Computed values

## K₄Pd₂S₃O₃ in Cm
PBEsol results
formation energy per atom: -0.73 eV per atom

## MgHgTe₂ in P4̄m2, +1% biaxial strain in the (001) plane
HSE06 results
remark: without LO-TO splitting
highest Γ-point phonon frequency: 246 cm⁻¹

## scandium sesquioxide (Sc₂O₃) in Immm
HSE06 results
theoretical direct band gap: 5.062 eV
lab value: Sc2O3 (Ia-3): band gap 6.3 eV

## SnSi3 in Pmma, -3% uniaxial strain along [001], other dimensions held
rMS-RPBEl results
density of states N(E) averaged over approximately EF ± 0.2 eV: 0.099 states/eV per atom
strain energy per atom: 8.309 meV per atom
uniaxial stress (+ tensile, − compressive): -3.819 GPa

## Sn₂ZrF₈ in C2/m
optB88-vdW results
remark: doubtful
electron band mass: 1.30 m0

## GeTiO₄ in Cmmm
HSE06 results
theoretical band gap: 2.88 eV

## TiIr6Rh in Fm-3m
PBEsol results
lowest Γ-point phonon frequency excluding acoustic modes (imaginary reported as negative): 100.4 cm⁻¹
electron-phonon mass enhancement parameter λ: 0.314
conduction-electron mean free path at 300 K: 9.548 nm

## YVSe₄ in I4₁/a
HSE06 results
theoretical band gap: 0.92 eV

## TiSi₄C₅ in I4̄
LDA results
remark: doubtful
directional harmonic mean hole mass ⟨1/mh*⟩⁻¹: 1.228 m0

## BaB₂TiO₆ in R3̄, on the lattice of BaB2HfO6
HSE06 results
theoretical band gap: 3.92 eV

## In₄Ga₂N₅As in P3m1
PBEsol results
lowest Γ-point phonon frequency excluding acoustic modes (imaginary reported as negative): 22.43 cm⁻¹

## CsKNa₂Te₂ in P4mm, -1.2% biaxial strain in the (110) plane
mBEEF results
mean atomic volume: 37.6 Å³/atom